At the vdW-DF level, MgAg2TiSe4 [I-4] shows a volume of 28.7 Å³ per atom.
At the DFT-r2SCAN level, CsBiTe2 [R3m] shows a volume of 41.6 Å³ per atom.
According to DFT (LDA), AlW [P4/mmm, tetragonal] (remark: without LO-TO splitting) has a highest zone-center phonon of 337 cm⁻¹.
At the Stillinger-Weber (force field) level, Cd2Zn2S3Te [R3m] shows a volume of 24.0 Å³ per atom.
At the DFT (LDA) level, Ge2La2Sc [Immm, orthorhombic] shows a formation energy of -0.78 eV per atom.
According to DFT (LDA), KRbRuS2Cl4 [I-4m2] (remark: doubtful: it includes the strain energy of another functional's geometry) has a formation energy of -1.03 eV per atom.
According to DFT-HSE06, TaZr2 [I4/mmm, tetragonal] (remark: doubtful: it includes the strain energy of another functional's geometry) has a formation energy of 0.16 eV per atom.
At the DFT-PBEsol level, Ni5Pt [Cmmm, orthorhombic] (at the lattice parameters of CoNi5) shows a lowest optical phonon at the zone centre (negative if imaginary) of 166.8 cm⁻¹.
According to DFT-HSE06, CuNiRhSc [F-43m, cubic] (remark: without LO-TO splitting) has a highest zone-center phonon of 227 cm⁻¹.
According to BEEF-vdW, Cu2PdZr2 [I4/mmm, tetragonal] has a density of states within about 0.2 eV of the Fermi level of 0.970 states/eV per atom.
At the DFT-PBEsol level, CeIr [P6_3/mmc, hexagonal] shows an elastic constant C13 of 94.04 GPa, an elastic constant C33 of 212.9 GPa, an elastic constant C44 of 32.68 GPa, a Poisson's ratio (Hill average) of 0.383, a longitudinal speed of sound in a polycrystal of 3.734 km/s and a transverse speed of sound in a polycrystal of 1.627 km/s.
According to vdW-DF2, Zr2PtH2 [I4/mmm] has a bulk modulus of 128 GPa.
At the r2SCAN+D4 level, Cl6LiRb2Tl [Fm-3m, cubic] shows a lowest optical phonon at the zone centre (negative if imaginary) of -37.56 cm⁻¹, a mean electronic relative permittivity of 3.099, a long-wavelength refractive index (mean over directions) of 1.760 and a birefringence (extraordinary less ordinary index) of 0.000.
At the DFT-PBEsol level, Bi2O5Sn [Cmc2_1, orthorhombic] shows a theoretical smallest direct gap of 1.853 eV.
According to HISS, zinc-blende InSb [F-43m] (-1% uniaxial strain along [110]) has a volume of 34.2 Å³ per atom. In experiments on unstrained InSb (F-43m), the volume is 34.12 Å³/atom (diffraction).
According to BEEF-vdW, half-Heusler PtSnZr (ε = +3% along [001], all other strain components zero) (remark: without LO-TO splitting) has a highest zone-center phonon of 173 cm⁻¹.
According to r2SCAN+D3(BJ)-ATM, HfMgO5Si [C2/c, monoclinic] has a hole mass (harmonic mean over directions) of 3.078 m_e.
At the DFT-PBEsol level, PdAuCuZn [Pmmm] shows a density of states within about 0.2 eV of the Fermi level of 0.188 states/eV per atom, a mean Fermi velocity of 7.248 10⁵ m/s, a shear modulus (Hill average) of 60.91 GPa, a Young's modulus (Hill average) of 163.3 GPa, a Drude plasma energy (mean over directions) of 5.817 eV and a resistivity times mean free path, ρλ (mean over directions) of 14.75 10⁻¹⁶ Ω m².
According to DFT (LDA), Hg4SSeTe2 [Amm2] has a volume of 30.0 Å³ per atom.
At the PET-MAD-S 1.6 (machine-learned potential) level, ClF6Li [R-3, rhombohedral] (remark: doubtful: it relaxed to a cell whose proportions differ from the given one's by over 8%) shows a lowest optical phonon at the zone centre (negative if imaginary) of -114.0 cm⁻¹.
According to HISS, CdPbSe2Te2Zn2 [Cm, monoclinic] has a hole mass (harmonic mean over directions) of 0.554 m_e.
At the PET-MAD-S 1.6 (machine-learned potential) level, As2BeK2Rb2 [R-3m, rhombohedral] shows a volume of 36.3 Å³ per atom.
At the PBEsol+SOC level, spinel MgO4V2 [Fd-3m, cubic] (under biaxial strain of +3% in the (001) plane) (remark: not the ground state) shows a theoretical band gap of 0.00 eV.
At the optB88-vdW level, In3GaNSb3 [Pm] shows a density of states within about 0.2 eV of the Fermi level of 0.311 states/eV per atom.